Simulation summary

According to MS-PBEl, Pt5NiCu6 in Immm, #71 has a density of states within about 0.4 eV of the Fermi level of 1.167 states/eV per atom.
According to r²SCAN, stishovite (SiO2) in P42/mnm has a volume of 7.8 Å³/atom. In the lab, SiO2 (P42/mnm) shows a volume of 7.79 Å³/atom (diffraction).
At the r²SCAN level, Hf4Nb2TiC7 in Imm2, #44 shows a lattice constant a of 3.218 Å, a lattice constant b of 4.556 Å and a lattice constant c of 22.54 Å.
According to GGA-PBEsol, a Mg5Pt3(101) slab in I4/mcm, #140 (9.4-Å-thick slab) has a surface energy of 1.14 J/m2.